WPt5 (space group Cmmm); PET-OMat-S (machine-learned potential) (remark: without LO-TO splitting); highest zone-center phonon frequency: 175 cm-1
Ta3Nb2Fe (space group Cmmm); GGA-PBEsol (remark: without LO-TO splitting); highest zone-center phonon frequency: 237 cm-1
Mg5Pt2 (space group C2/c); GGA-PBEsol (remark: without LO-TO splitting); highest zone-center phonon frequency: 337 cm-1
In4AlP2Sb3 (space group C2); PET-MAD-S 1.6 (machine-learned potential) (remark: without LO-TO splitting); highest zone-center phonon frequency: 393 cm-1
Al2TeSe4 (space group I4/m); GGA-PBEsol (remark: without LO-TO splitting); highest zone-center phonon frequency: 403 cm-1
CuGePS (space group R3m); SevenNet-l3i5 (machine-learned potential) (remark: without LO-TO splitting); highest zone-center phonon frequency: 351 cm-1
Ga4AlAs3Sb2 (space group R3m); PET-OMat-S (machine-learned potential) (remark: without LO-TO splitting); highest zone-center phonon frequency: 351 cm-1
YTaO4 (space group I41md); SevenNet-0 (machine-learned potential) (remark: without LO-TO splitting); highest zone-center phonon frequency: 777 cm-1; vs experiment: YTaO4 (C2/c): highest zone-centre phonon = 825 cm⁻¹ (powder, Raman at room temperature)
BaGeAs (space group P-6m2); GGA-PBEsol (remark: without LO-TO splitting); highest zone-center phonon frequency: 177 cm-1
Sc4PtIn3 (space group P4/mmm); MACE-MPA-0 (machine-learned potential) (remark: without LO-TO splitting); highest zone-center phonon frequency: 210 cm-1
TiBi2 (space group Fddd); GGA-PBEsol (remark: without LO-TO splitting); highest zone-center phonon frequency: 234 cm-1
Rh7In3 (space group C2/m); GGA-PBEsol (remark: without LO-TO splitting); highest zone-center phonon frequency: 229 cm-1